DFT results

In experiments on CaGeO3 (GdFeO3-type perovskite, Pnma), the bulk modulus is 194 GPa (isothermal, from high-pressure compression).
Task: estimate the DFT-r2SCAN result for CaGeO3 (space group C2/c).
Answer: gap slope with pressure 40.1 meV/GPa, computed gap slope with log volume -3.68 eV, computed least direct gap slope with log volume -3.65 eV and hydrostatic bulk modulus 91.7 GPa

Q: What does DFT-r2SCAN give for CdIrF6 (space group R-3)?
A: The gap slope with pressure is -22.9 meV/GPa, the computed gap slope with log volume is 0.63 eV, the computed least direct gap slope with log volume is 0.63 eV, the log moment slope with log volume is 0.03 and the hydrostatic bulk modulus is 27.5 GPa.

Task: estimate the r²SCAN+rVV10 result for C10H6Cd2O10 (space group C2/c).
Answer: gap slope with pressure -96.3 meV/GPa, computed gap slope with log volume 3.35 eV, computed least direct gap slope with log volume 3.45 eV and hydrostatic bulk modulus 34.8 GPa

Task: estimate the DFT-r2SCAN result for PbBiO(AsO4) (space group C2/m).
Answer: gap slope with pressure 19.1 meV/GPa, computed gap slope with log volume -1.30 eV, computed least direct gap slope with log volume -2.10 eV and hydrostatic bulk modulus 67.8 GPa

Q: What does DFT-r2SCAN give for Ti3SnO8 (space group P2)?
A: The gap slope with pressure is 16.8 meV/GPa, the computed gap slope with log volume is -3.63 eV, the computed least direct gap slope with log volume is -3.14 eV and the hydrostatic bulk modulus is 217 GPa.

Task: estimate the DFT-r2SCAN result for Ba2CuZnO4 (space group P4/mmm).
Answer: gap slope with pressure 6.3 meV/GPa, computed gap slope with log volume -0.45 eV, computed least direct gap slope with log volume -0.53 eV, log moment slope with log volume 0.14 and hydrostatic bulk modulus 72.4 GPa

Task: estimate the DFT-r2SCAN result for Ca3In2N4 (space group C2/c).
Answer: gap slope with pressure 36.4 meV/GPa, computed gap slope with log volume -3.53 eV, computed least direct gap slope with log volume -3.53 eV and hydrostatic bulk modulus 97.0 GPa

Task: estimate the DFT-r2SCAN result for BaSrAg2S2F2 (space group P4mm).
Answer: gap slope with pressure 41.1 meV/GPa, computed gap slope with log volume -2.49 eV, computed least direct gap slope with log volume -2.49 eV and hydrostatic bulk modulus 60.6 GPa

Task: estimate the r²SCAN+rVV10 result for BaAuScTe2Se (space group Cmcm).
Answer: gap slope with pressure -37.6 meV/GPa, computed gap slope with log volume 1.88 eV, computed least direct gap slope with log volume 1.53 eV and hydrostatic bulk modulus 50.0 GPa

Q: What does r²SCAN+U+rVV10 give for WO3N2H4 (space group P3_221)?
A: The gap slope with pressure is -33.0 meV/GPa, the computed gap slope with log volume is 1.26 eV, the computed least direct gap slope with log volume is 0.90 eV and the hydrostatic bulk modulus is 38.2 GPa.

Q: What does r²SCAN+rVV10 give for Rb2SeCl6 (space group Fm-3m)?
A: The gap slope with pressure is -108 meV/GPa, the computed gap slope with log volume is 2.04 eV, the computed least direct gap slope with log volume is 1.19 eV and the hydrostatic bulk modulus is 19.0 GPa.

Task: estimate the r²SCAN+rVV10 result for Rb2CuTaSe4 (space group Fddd).
Answer: gap slope with pressure 8.0 meV/GPa, computed gap slope with log volume -0.16 eV, computed least direct gap slope with log volume -0.21 eV and hydrostatic bulk modulus 19.8 GPa

Q: What does r²SCAN+rVV10 give for ordered Zr0.75Ti0.25S2 (space group R-3m)?
A: The gap slope with pressure is -156 meV/GPa, the computed gap slope with log volume is 4.40 eV and the hydrostatic bulk modulus is 28.1 GPa.

Task: estimate the DFT-r2SCAN result for BaSr2Sc2O6 (space group I4/mmm).
Answer: gap slope with pressure 10.2 meV/GPa, computed gap slope with log volume -1.11 eV, computed least direct gap slope with log volume -1.11 eV and hydrostatic bulk modulus 108 GPa

Q: What does DFT-r2SCAN give for Ag2Sc2HfS6 (space group P-31m)?
A: The gap slope with pressure is -60.9 meV/GPa, the computed gap slope with log volume is 3.96 eV, the computed least direct gap slope with log volume is 3.25 eV and the hydrostatic bulk modulus is 65.1 GPa.

Task: estimate the DFT-r2SCAN result for BaRuTaO6 (space group P312).
Answer: gap slope with pressure -1.6 meV/GPa, computed gap slope with log volume 0.15 eV, computed least direct gap slope with log volume -0.03 eV, log moment slope with log volume 0.04 and hydrostatic bulk modulus 90.2 GPa

Q: What does r²SCAN+rVV10 give for C3H4KN3O4 (space group C2/m)?
A: The gap slope with pressure is -37.9 meV/GPa, the computed gap slope with log volume is 0.96 eV, the computed least direct gap slope with log volume is 0.93 eV and the hydrostatic bulk modulus is 25.5 GPa.

Q: What does DFT-r2SCAN give for TlPtF6 (space group R-3)?
A: The gap slope with pressure is -189 meV/GPa, the computed gap slope with log volume is 3.32 eV, the computed least direct gap slope with log volume is 1.44 eV and the hydrostatic bulk modulus is 17.6 GPa.

Experimentally, LaN (Fm-3m) has a bulk modulus of 135 GPa (rocksalt (B1), powder, 300 K, high-pressure XRD).
Q: What does DFT-r2SCAN give for rock-salt LaN (space group Fm-3m)?
A: The gap slope with pressure is -42.2 meV/GPa, the computed gap slope with log volume is 5.54 eV, the computed least direct gap slope with log volume is 5.54 eV and the hydrostatic bulk modulus is 131 GPa.

Q: What does DFT-r2SCAN give for LiSr3IrO6 (space group C2/c)?
A: The gap slope with pressure is -6.5 meV/GPa, the computed gap slope with log volume is 0.69 eV, the computed least direct gap slope with log volume is 0.53 eV, the log moment slope with log volume is 0.25 and the hydrostatic bulk modulus is 105 GPa.

Q: What does DFT-r2SCAN give for K2EuNb5O15 (space group Pbam)?
A: The gap slope with pressure is 6.9 meV/GPa, the computed gap slope with log volume is -1.10 eV, the computed least direct gap slope with log volume is -1.00 eV, the log moment slope with log volume is 0.24 and the hydrostatic bulk modulus is 159 GPa.

Q: What does r²SCAN+rVV10 give for MgTe (space group I4/m)?
A: The gap slope with pressure is 120 meV/GPa, the computed gap slope with log volume is -3.15 eV, the computed least direct gap slope with log volume is -3.15 eV and the hydrostatic bulk modulus is 26.1 GPa.

Task: estimate the DFT-r2SCAN result for BiMg2GaO6 (space group R3).
Answer: gap slope with pressure 33.0 meV/GPa, computed gap slope with log volume -5.39 eV, computed least direct gap slope with log volume -5.52 eV and hydrostatic bulk modulus 163 GPa

Q: What does DFT-r2SCAN give for Cs2LiAl3F12 (space group R-3m)?
A: The gap slope with pressure is 90.1 meV/GPa, the computed gap slope with log volume is -5.07 eV, the computed least direct gap slope with log volume is -5.25 eV and the hydrostatic bulk modulus is 56.2 GPa.

Task: estimate the r²SCAN+U result for Na2Ni2B12O21 (space group C2/c).
Answer: gap slope with pressure 104 meV/GPa, computed gap slope with log volume -6.36 eV, computed least direct gap slope with log volume -6.36 eV, log moment slope with log volume -0.03 and hydrostatic bulk modulus 61.0 GPa

Q: What does r²SCAN+rVV10 give for C7H11LaN10O6 (space group I212121)?
A: The gap slope with pressure is -42.4 meV/GPa, the computed gap slope with log volume is 0.75 eV, the computed least direct gap slope with log volume is 0.51 eV and the hydrostatic bulk modulus is 17.7 GPa.

Q: What does DFT-r2SCAN give for KSnF3 (space group P-1)?
A: The gap slope with pressure is -197 meV/GPa, the computed gap slope with log volume is 3.65 eV, the computed least direct gap slope with log volume is 3.40 eV and the hydrostatic bulk modulus is 18.5 GPa.

Task: estimate the r²SCAN+rVV10 result for C14H10Ag2N2O9 (space group C2/c).
Answer: gap slope with pressure -137 meV/GPa, computed gap slope with log volume 2.70 eV, computed least direct gap slope with log volume 2.64 eV and hydrostatic bulk modulus 19.7 GPa

Task: estimate the r²SCAN+rVV10 result for BaY2S4 (space group Pnma).
Answer: gap slope with pressure -38.4 meV/GPa, computed gap slope with log volume 2.50 eV, computed least direct gap slope with log volume 2.50 eV and hydrostatic bulk modulus 65.1 GPa

Q: What does r²SCAN+U give for BaCoRuO6 (space group P312)?
A: The gap slope with pressure is -7.0 meV/GPa, the computed gap slope with log volume is 0.65 eV, the computed least direct gap slope with log volume is -0.24 eV, the log moment slope with log volume is 0.14 and the hydrostatic bulk modulus is 93.0 GPa.

Task: estimate the DFT-r2SCAN result for SrAl2Ge2O8 (space group P-3).
Answer: gap slope with pressure 41.1 meV/GPa, computed gap slope with log volume -3.72 eV, computed least direct gap slope with log volume -3.72 eV and hydrostatic bulk modulus 90.5 GPa

Q: What does DFT-r2SCAN give for BaBiO2(NO3) (space group Cm)?
A: The gap slope with pressure is -92.9 meV/GPa, the computed gap slope with log volume is 3.48 eV, the computed least direct gap slope with log volume is 3.32 eV and the hydrostatic bulk modulus is 37.5 GPa.